First-principles data

compound  space group  system  lab value  functional  remark  result
CdMg<sub>4</sub>S<sub>5</sub>  R3m  -  -  PBEsol  -  formation energy -1.26 eV/atom
W<sub>2</sub>MoS<sub>6</sub>  -  sheet, uniaxial strain ε<sub>xx</sub> = +2.4%, x ∥ shortest lattice vector  -  PBEsol  -  lattice constant a 3.220 Å; lattice constant b 16.25 Å; mean distance to the nearest neighbour 2.390 Å; height between the outermost atoms 3.112 Å; shortest distance from W to its first shell of neighbours 2.384 Å; longest distance from W to its first shell of neighbours 2.412 Å
CaAg4PSb  R3m  -  -  PBEsol  -  volume 19.7 Å³/atom
NaAgBr<sub>2</sub>  P4/mmm  -  -  BLYP  -  hole mass (harmonic mean over directions) 0.737 m_e; shear modulus (Hill average) 9.29 GPa; Young's modulus (Hill average) 24.85 GPa; elastic constant C11 37.39 GPa; elastic constant C12 22.25 GPa
W<sub>2</sub>V<sub>2</sub>S<sub>7</sub>Se  Pm  -  -  PBE+D3(BJ)  -  formation energy -0.92 eV/atom
Cu4Zn4AsP3  P-43m  -3% biaxial strain in the (001) plane  -  PBEsol  -  density of states within about 0.4 eV of the Fermi level 0.100 states/eV per atom
SrBaNb2O6  P4/mmm  -  -  MACE-MPA-0 (machine-learned potential)  -  bulk modulus 163 GPa
CuAgEu2As2  #187  -  -  PBEsol  -  density 8.160 g/cm³; mean distance to the nearest neighbour 2.714 Å; lattice constant a 4.322 Å; lattice constant c 7.865 Å; mean distance from the As site to its 3 nearest neighbours 2.495 Å
SnO2  P3121  +1% biaxial strain in the (10-10) plane  unstrained SnO2 (P42/mnm): volume = 11.92 Å³/atom (diffraction)  PBE  -  volume 18.6 Å³/atom
ordered Ba0.5Sr0.5HfO3  P4/mmm, No. 123  ε_biax = +0.8% in the (110) plane  -  PBEsol  -  volume 14.1 Å³/atom
AlGaZnO<sub>4</sub>  R3m  -  -  PBE  -  formation energy -2.02 eV/atom
Rb<sub>4</sub>CdAsP  R3m  -  -  r2SCAN  -  formation energy -0.49 eV/atom
AlPO4  I-4  -  -  LDA  -  mean electron effective mass 0.57 m_e
TiRuNi<sub>2</sub>Si<sub>8</sub>  Cmmm  -  -  r2SCAN  -  density of states within about 0.4 eV of the Fermi level 0.284 states/eV per atom
vanadium rhenium sulfide V3ReS8  P-6m2, No. 187  external pressure of 1.5 GPa  -  RPBE  -  density of states within about 0.4 eV of the Fermi level 0.548 states/eV per atom; spin polarisation near the Fermi level -11.12 %; largest spin moment on one atom 0.877 μB
GaVS<sub>2</sub>Se<sub>2</sub>  Pm  shear strain of +2.4% between the [001] and [010] directions  -  LDA  -  density of states within about 0.2 eV of the Fermi level 0.515 states/eV per atom
NbV<sub>2</sub>MoSe<sub>6</sub>  R3  -  -  PBEsol  doubtful  volume 19.0 Å³/atom
Cu<sub>2</sub>Re<sub>2</sub>PAs  P4mm  at the lattice parameters of Cu<sub>2</sub>Mn<sub>2</sub>PAs  -  PBEsol  -  net magnetic moment 0.09 μB/atom
Ti2S2SeTe  P3m1  -  -  r2SCAN+rVV10  doubtful: it includes the strain energy of another functional's geometry  formation energy -1.32 eV/atom
EuPbS<sub>2</sub>  R-3m  (0001) biaxial strain, ε = -3%  -  PBE  -  volume 25.6 Å³/atom
NbOS  Cmmm  -  -  PBE  -  volume 15.6 Å³/atom
PbSnHfTiO<sub>6</sub>  F-43m  -  -  PBEsol  -  mean electron effective mass 0.25 m_e
Si2CGe  I-42d  -1.5% biaxial strain in the (100) plane  -  PBEsol  -  lowest optical phonon at the zone centre (negative if imaginary) 141.4 cm⁻¹
ferroelectric LiNbO3  R3c  -1.2% biaxial strain in the (11-20) plane  unstrained LiNbO3 (R3c): volume = 10.61 Å³/atom (293 K, diffraction)  PET-MAD-S 1.6 (machine-learned potential)  -  volume 10.4 Å³/atom
MgCu<sub>3</sub>S<sub>2</sub>Se<sub>2</sub>  P3m1  -  -  PET-MAD-S 1.6 (machine-learned potential)  -  formation energy -0.54 eV/atom
GaAlN<sub>2</sub>  P4/mmm  uniaxially strained by -2% along [001]  -  PBE  -  energy relative to the unstrained cell 3.256 meV/atom; uniaxial stress, positive in tension -5.655 GPa
Cd<sub>3</sub>ZnSeTe<sub>3</sub>  R3m  under an applied pressure of 1 GPa  -  PET-OMat-S (machine-learned potential)  -  volume 32.2 Å³/atom
MgZn2O3  P3m1  P3m1 order with 33% unlike pairs  -  rigid-ion Morse (force field)  -  energy relative to the P63mc order 0.006 meV/atom
TaNbP<sub>2</sub>  P-6m2  under biaxial strain of +2.25% in the (0001) plane, other dimensions fixed  -  PBEsol  -  mean Fermi velocity 3.635 10⁵ m/s; energy relative to the unstrained cell 18.93 meV/atom; mean in-plane stress, positive in tension 8.521 GPa
TiZr<sub>2</sub>NbSi<sub>4</sub>  Pmmm  -  -  r2SCAN  -  density of states within about 0.2 eV of the Fermi level 0.494 states/eV per atom
GaAlO<sub>3</sub>  R-3  -  -  PBE  -  volume 9.4 Å³/atom
Cd3HgSe4  Cm  -  -  rev-vdW-DF2  -  volume 29.4 Å³/atom